DFT results

## palladium
AM05 results
density of states within about 0.2 eV of the Fermi level: 2.116 states/eV per atom
mean Fermi velocity: 2.961 10⁵ m/s
shear modulus (Hill average): 53.87 GPa
Young's modulus (Hill average): 148.4 GPa
elastic constant C11: 244.7 GPa
elastic constant C12: 181.2 GPa
experimental value: shear modulus = 44.1 GPa (polycrystal, 293 K), Young's modulus = 121 GPa, C11 = 224 GPa (fcc), C12 = 176 GPa (fcc, 298 K)

## tetragonal SrSc2TiO6 (#123), at the lattice parameters of SrAl2TiO6
r2SCAN results
calculated band gap: 0.19 eV

## tetragonal YInN2 (#129)
r2SCAN results
volume: 13.7 Å³/atom

## orthorhombic MoCr2Si6 (#21)
MACE-MPA-0+D3(BJ) (machine-learned potential) results
volume: 12.2 Å³/atom

## trigonal Cd4Hg2SeTe5 (#156)
Stillinger-Weber (force field) results
elastic constant C44: 17.23 GPa

## rhombohedral PbCdSSe (#160)
mBJ results
calculated smallest direct gap: 1.723 eV

## rhombohedral yttrium monochloride (#166)
LDA results
density of states at the Fermi level: 1.963 states/eV per atom
mean Fermi velocity: 1.249 10⁵ m/s

## zinc-blende AlAs (F-43m)
GW (G₀W₀@PBE) results
calculated band gap: 2.06 eV
experimental value: band gap = 2.16 eV (298 K)

## orthorhombic barium iron niobate (#38), FM spin arrangement
PBE results
formation energy: -2.50 eV/atom

## SrGa2Al2 (Imm2)
r2SCAN results
remark: doubtful: it includes the strain energy of another functional's geometry
formation energy: -0.37 eV/atom

## trigonal Al3BN4 (#156)
LAK results
formation energy: -1.29 eV/atom

## GdBi (Fm-3m)
r2SCAN+D4 results
remark: doubtful
density of states within about 0.2 eV of the Fermi level: 0.096 states/eV per atom
spin polarisation near the Fermi level: 49.55 %

## CrNbS2Se2 (P2/m), +1.2% uniaxial strain along [010]
rev-vdW-DF2 results
lattice constant a: 5.787 Å
lattice constant b: 3.440 Å
lattice constant c: 5.931 Å
density: 5.163 g/cm³
mean distance to the nearest neighbour: 2.434 Å
shortest distance from Se to its first shell of neighbours: 2.509 Å

## trigonal NiZnSn2 (#164), at p = 5 GPa
PBEsol results
lowest optical phonon at the zone centre (negative if imaginary): 135.1 cm⁻¹

## orthorhombic zirconium monosilicide (#65), relaxed from a Pmm2 structure
revPBE results
volume: 18.6 Å³/atom
experimental value: ZrSi (Cmcm): volume = 17.49 Å³/atom (diffraction)

## trigonal Ge2Pb5C5 (#156)
rev-vdW-DF2 results
density: 9.085 g/cm³
mean distance to the nearest neighbour: 2.358 Å
lattice constant a: 3.221 Å
lattice constant c: 25.25 Å
mean distance from the Pb site to its first shell of neighbours: 2.996 Å

## gallium(II) sulfide, two-dimensional crystal, at the lattice parameters of GaSe
r2SCAN results
ionization energy: 6.31 eV

## cinnabar (mercury sulfide) (#154), (10-10) in-plane biaxial strain of -0.75%
PET-MAD-S 1.6+D3(BJ) (machine-learned potential) results
energy relative to the unstrained cell: 0.288 meV/atom
mean in-plane stress, positive in tension: -0.331 GPa

## monoclinic Ga3PAs2 (#9), (010) in-plane biaxial strain of +0.75%
LDA results
mean electron effective mass: 0.05 m_e

## PbZrO3 (Amm2)
HSE06@PBE results
calculated smallest direct gap: 3.943 eV

## BaMg2P2 (P-3m1), +2.4% biaxial strain in the (10-10) plane, other dimensions held
PBE results
mean distance to the nearest neighbour: 2.795 Å
shortest distance from P to its first shell of neighbours: 2.659 Å
longest distance from P to its first shell of neighbours: 2.687 Å

## ω-titanium, (10-10) in-plane biaxial strain of +2%
MEAM (force field) results
volume: 17.9 Å³/atom
experimental value: unstrained Ti (P63/mmc): volume = 17.66 Å³/atom (diffraction)

## Fe2CoPt5Ni2 (P4mm), +1% biaxial strain in the (100) plane
EAM (force field) results
energy relative to the unstrained cell: 2.198 meV/atom
mean in-plane stress, positive in tension: 2.762 GPa

## orthorhombic Pb2SnTiO6 (#25)
PBE results
formation energy: -1.85 eV/atom